With GGA-PBE, we obtain for ScSi2TaO8 (I-4m2) a lattice constant a of 6.556 Å, a lattice constant c of 5.969 Å, a density of 5.308 g/cm³ and a mean distance to the nearest neighbour of 1.720 Å. With r2SCAN meta-GGA, we obtain for MgZnO2 (R-3m) a lattice constant a of 2.997 Å, a lattice constant c of 29.33 Å, a density of 5.313 g/cm³, a mean distance to the nearest neighbour of 2.111 Å, a shortest distance from O to its first shell of neighbours of 2.097 Å and a longest distance from O to its first shell of neighbours of 2.137 Å. Calculations on PtNi7 (C2/m) with GGA-PBEsol yield a lattice constant a of 8.672 Å, a lattice constant b of 5.008 Å, a lattice constant c of 4.327 Å, a density of 11.37 g/cm³, a mean distance to the nearest neighbour of 2.466 Å and a β of the conventional cell of 109.6 °. Calculations on RbPdFeF5 (Imma) with PBE+U yield a lattice constant a of 6.520 Å, a lattice constant b of 7.540 Å and a lattice constant c of 10.86 Å. Calculations on β-TaRu with GGA-PBEsol yield a lattice constant a of 3.142 Å, a density of 15.10 g/cm³ and a mean distance to the nearest neighbour of 2.721 Å. Measurements on TaRu (Pm-3m) find a = 3.187 Å (diffraction). Measurements on TaRu (L1_0, P4/mmm) find a density of 14.83 g/cm³. With r2SCAN meta-GGA, we obtain for vanadyl molybdate (VMoO5) (P4/n) a lattice constant a of 6.587 Å, a lattice constant c of 4.250 Å, a density of 4.087 g/cm³, a mean distance to the nearest neighbour of 1.724 Å, a shortest distance from Mo to its first shell of neighbours of 1.768 Å and a longest distance from Mo to its first shell of neighbours of 1.768 Å. As measured, it has a = 6.608 Å. With PBE+U, we obtain for K2Co2Zn4O7 (Pnnm) a lattice constant a of 10.96 Å, a lattice constant b of 11.09 Å and a lattice constant c of 3.371 Å. With GGA-PBE, we obtain for Sn2Cd2Se3Te (Pmmm) a lattice constant a of 4.248 Å, a lattice constant b of 5.935 Å, a lattice constant c of 8.552 Å, a density of 6.368 g/cm³, a mean distance to the nearest neighbour of 2.948 Å and a shortest distance from Sn to its first shell of neighbours of 2.927 Å. Calculations on coesite (SiO2) (C2/c) (+0.75% biaxial strain in the (001) plane) with r2SCAN meta-GGA yield a lattice constant a of 7.205 Å, a lattice constant b of 12.49 Å, a lattice constant c of 7.131 Å, a density of 2.868 g/cm³, a mean distance to the nearest neighbour of 1.614 Å and a shortest distance from Si to its first shell of neighbours of 1.605 Å. When SiO2 (coesite, C2/c) is measured, a = 7.143, c = 12.36 Å (296 K, monoclinic setting with gamma = 120 deg, X-ray diffraction, on the paper's own axes). When unstrained SiO2 (α tridymite, C2/c) is measured, the density is 2270 kg/m³. Calculations on TaFeSi (Pnma) with GGA-PBE yield a lattice constant a of 6.182 Å, a lattice constant b of 3.741 Å and a lattice constant c of 6.964 Å. Experiment gives it a = 6.167 Å (Guinier powder X-ray diffraction, on the paper's own axes). With GGA-PBEsol, we obtain for InGaAl2O6 (Cm) (-3% uniaxial strain along [100]) a lattice constant a of 11.97 Å, a lattice constant b of 3.093 Å, a lattice constant c of 5.925 Å, a density of 5.202 g/cm³, a mean distance to the nearest neighbour of 1.849 Å and a shortest distance from In to its first shell of neighbours of 2.094 Å. With GGA-PBEsol, we obtain for MoSi2-type Au2Al (I4/mmm) (at 8 GPa) a lattice constant a of 3.269 Å, a lattice constant c of 8.644 Å, a density of 15.13 g/cm³, a mean distance to the nearest neighbour of 2.680 Å, a shortest distance from Al to its first shell of neighbours of 2.680 Å and a longest distance from Al to its first shell of neighbours of 3.269 Å.